First-principles data

TiAgF6 in P-1, +0.5% equibiaxial strain in (001); r2SCAN meta-GGA; average volume per atom 13.9 Å^3/atom [experiment: unstrained TiAgF6 (P-1): volume 14.10 Å³/atom (diffraction)]
Cd2Be2SeTe3 in P3m1; r2SCAN meta-GGA; lowest zone-center optical phonon frequency (negative if imaginary) 29.15 cm-1
Al3PAs2 in P63mc, -3% uniaxial strain along [1-100], other dimensions held; r2SCAN meta-GGA; computed E_g (direct) 2.450 eV
HfMnFe6Al4 in C2/m; rMS-RPBEl; mean density of states in a window of roughly ±0.4 eV centred on E_F 0.820 states/eV per atom; spin polarization P close to the Fermi level -33.59 %; max. atomic spin moment m_s 2.528 μ_B
La3SbBiAs in C2/c; DFT (PBEsol); mean density of states in a window of roughly ±0.4 eV centred on E_F 0.219 states/eV per atom; maximum zone-centre phonon frequency ω_max of the modelled cell 148.7 cm-1; mixing energy relative to La3SbAs2 and La3SbBi2 in the Immm structure 14.82 meV atom⁻¹
KTlI2 in R3m, uniaxial strain ε = +3% along [11-20]; r2SCAN meta-GGA; total energy per atom referenced to zero strain 1.208 meV atom⁻¹; uniaxial stress σ (positive in tension) 0.289 GPa
Y2Au2S3O in Pm; DFT (PBEsol); average volume per atom 20.8 Å^3/atom
V2MoCr in Immm; HSE03; average volume per atom 13.0 Å^3/atom
Sb3S2 in R-3m; HSE06 hybrid DFT; formation enthalpy -0.01 eV atom⁻¹
AgInAt4 in I-4; PET-MAD-S 1.6 (machine-learned potential); average volume per atom 42.5 Å^3/atom
ordered In0.5Al0.5Sb in P3m1, -0.75% equibiaxial strain in (0001); N12; total energy per atom referenced to zero strain 1.223 meV atom⁻¹; direction-averaged in-plane stress σ_ip (positive for tension) -0.817 GPa
L12 Pd3Sn in Pm-3m; DFT (PBEsol); average volume per atom 15.7 Å^3/atom [experiment: volume 15.61 Å³/atom (diffraction)]
ScRhPtSn in I-4m2; HSE06 hybrid DFT; average volume per atom 16.7 Å^3/atom
ScNiAs in F-43m, -1.5% equibiaxial strain in (001); HSE06 hybrid DFT; computed E_g (direct) 1.613 eV
Cs2SnCl4I2 in I4/mmm; DFT-LDA; m_e* 0.31 m_e
2H-GaAs, biaxially strained by -1.5% in the (11-20) plane, cell otherwise fixed; HSE06 hybrid DFT; computed bandgap energy 1.43 eV [experiment: unstrained GaAs (phase not stated): band gap 1.43 eV (E0 gap)]
Mo3Ir in Pm-3n, uniaxial strain ε = +1% along [111]; PET-OMat-S (machine-learned potential); total energy per atom referenced to zero strain 0.916 meV atom⁻¹; uniaxial stress σ (positive in tension) 1.845 GPa
Cu2InAlO4 in P2/m; DFT (PBEsol); formation enthalpy -1.61 eV atom⁻¹
MgGa2Se4 in I-42m; GW (G0W0@HSE06); computed E_g (direct) 2.765 eV [experiment: MgGa2Se4 (defect chalcopyrite-like, tetragonal, I-4): band gap 2.96 eV (powder, 300 K, UV-Vis-NIR diffuse reflectance)]
Al2SnSi3O11 in P1; r²SCAN+D3(BJ) (remark: doubtful: the cell and its end members may not have kept one structure); mixing energy relative to Al2Si4O11 and Al2Sn4O11 in the P-1 structure 74.95 meV atom⁻¹
LaCuGa2Al4 in P4/mmm; WC; computed bandgap energy 0.00 eV
wurtzite MgTe, strained +3% in shear between [11-20] and [0001]; DFT (PBEsol); total energy per atom referenced to zero strain 0.922 meV atom⁻¹; shear stress component 0.295 GPa
Rb2PdF2IBr in Pm; DFT (PBEsol); v_t (polycrystal) 1.090 km/s; θ_D^el 119.5 K
YV2Ge2 in I4/mmm; r2SCAN meta-GGA; mean density of states in a window of roughly ±0.2 eV centred on E_F 0.355 states/eV per atom; orientationally averaged unscreened plasma frequency 3.152 eV; unscreened plasma energy in the basal plane 3.788 eV; orientationally averaged ρλ figure of merit 22.84 10⁻¹⁶ Ω m²; ab-plane ρ × λ 16.07 10⁻¹⁶ Ω m²; (ρλ)_c 144.9 10⁻¹⁶ Ω m²
CuScSi2O6 in R32; HSE06 hybrid DFT; formation enthalpy -2.42 eV atom⁻¹
Bi2VSbO8 in I-4; AM05; computed bandgap energy 2.24 eV
rhombohedral BN, uniaxial strain ε = +1% along [11-20]; LDA (VWN); computed E_g (direct) 4.522 eV [experiment: BN (hexagonal (layered), P63/mmc): smallest direct gap 6.42 eV (film, 300 K, photocurrent excitation spectroscopy)]
Sc4CS3 in I4/mmm; DFT (PBEsol); average volume per atom 16.0 Å^3/atom
Ca2VO4 in I4/mmm; r²SCAN+SOC; mean density of states in a window of roughly ±0.2 eV centred on E_F 0.270 states/eV per atom; max. atomic spin moment m_s 0.958 μ_B; magnitude of the largest atomic orbital magnetic moment 0.025 μ_B
SrSbAs in P3m1, on the lattice of BaSbAs; r²SCAN+D3(BJ) (remark: doubtful); average v_F 5.560 10⁵ m/s
Au4S4I3Br in P1; PET-MAD-S 1.6+D3(BJ) (machine-learned potential); v_t (polycrystal) 1.342 km/s; θ_D^el 146.6 K
Tl2Ti2O7 in C2/m; DFT (PBEsol); v_t (polycrystal) 2.177 km/s; θ_D^el 299.6 K